DFT-LDA run on S3 Se7 Sn5 (No. 156), +3% biaxial strain in the (0001) plane, other dimensions held finished: calculated band gap = 0.21 eV
HSE06@PBE run on Mg1 O2 Zn1 (No. 160), +1.6% biaxial strain in the (0001) plane finished: calculated band gap = 3.28 eV [measured: Mg0.5Zn0.5O (alloy): band gap = 4.5 eV (film)]
GGA-PBEsol run on PZT 50/50 (No. 38) finished: calculated band gap = 2.18 eV
HSE run on AlTaO4 (I-4m2), on the lattice of ScTaO4 finished: calculated band gap = 3.86 eV
r²SCAN run on In2 O4 Pb1 (No. 40), +0.75% shear strain between [001] and [010] finished: calculated band gap = 2.87 eV
DFT-LDA run on Cu2 Mn1 Sn1 (No. 63), -2.25% biaxial strain in the (100) plane, other dimensions held finished: calculated band gap = 0.00 eV
GGA-PBE run on C2 Nb1 Ta1 (No. 174), at 4 GPa finished: calculated band gap = 0.00 eV
r²SCAN run on Gd1 Hg1 In1 Na1 (No. 129) finished: calculated band gap = 0.00 eV
GGA-PBEsol run on BaSrZr2O6 (Imm2), at 4 GPa finished: calculated band gap = 3.56 eV
LAK run on La2SnN2S2 (P-6m2), at 3 GPa (remark: doubtful: so small a gap may close between the k-points) finished: calculated band gap = 0.04 eV
GGA-PBEsol run on osmium disulfide (No. 58) (remark: doubtful: the gap is so narrow that the bands may be crossed or inverted) finished: calculated band gap = 0.14 eV [measured: OsS2 (Pa-3): optical gap = 2.0 eV (298 K)]
SCAN run on Zr2Fe (I4/mcm), +0.5% uniaxial strain along [100] finished: calculated band gap = 0.00 eV [measured: unstrained Zr2Fe (I4/mcm): band gap = 0 eV (a metal, no gap)]
GGA-PBE run on Mn2AlSb (P21), -0.8% biaxial strain in the (100) plane finished: calculated band gap = 0.00 eV
HSE06@PBE run on Al1 Ga7 N8 (No. 156), +1% biaxial strain in the (0001) plane finished: calculated band gap = 3.31 eV
DFT-LDA run on As2 B4 N1 P1 (No. 25) (remark: doubtful: so small a gap may close between the k-points) finished: calculated band gap = 0.02 eV
SCAN run on hafnium disulphide (No. 164), on the lattice of HfSe2 finished: calculated band gap = 1.58 eV [measured: unstrained HfS2 (1T layered, P-3m1): band gap = 2.0 eV]
LAK run on gold dioxide (No. 69), -1.5% biaxial strain in the (001) plane finished: calculated band gap = 0.00 eV
HSE run on silver metavanadate (No. 227) finished: calculated band gap = 1.93 eV
GGA-PBEsol run on theta-Al2Cu (I4/mcm), +1% biaxial strain in the (001) plane finished: calculated band gap = 0.00 eV [measured: unstrained Al2Cu (Al2Cu type, I4/mcm): band gap = 0 eV (a metal, no gap)]
DFT-LDA run on Na2 Se2 Zn1 (No. 72) finished: calculated band gap = 1.89 eV [measured: band gap = 2.9 eV (powder, diffuse reflectance)]
HSE06@PBE run on vacancy-ordered double perovskite rubidium hexabromostannate finished: calculated band gap = 2.32 eV
GW (G₀W₀@PBE) run on Al4TeSe2S (P3m1) finished: calculated band gap = 1.41 eV
HSE run on Al1 B3 P4 (No. 215), +3% uniaxial strain along [111] finished: calculated band gap = 1.40 eV
HSE06@PBE run on B6 Ba2 Mg1 O12 (No. 148), at 1.5 GPa finished: calculated band gap = 7.09 eV [measured: B6 Ba2 Mg1 O12 (R-3) at ambient pressure: optical gap = 6.97 eV (single crystal, UV transmission cut-off)]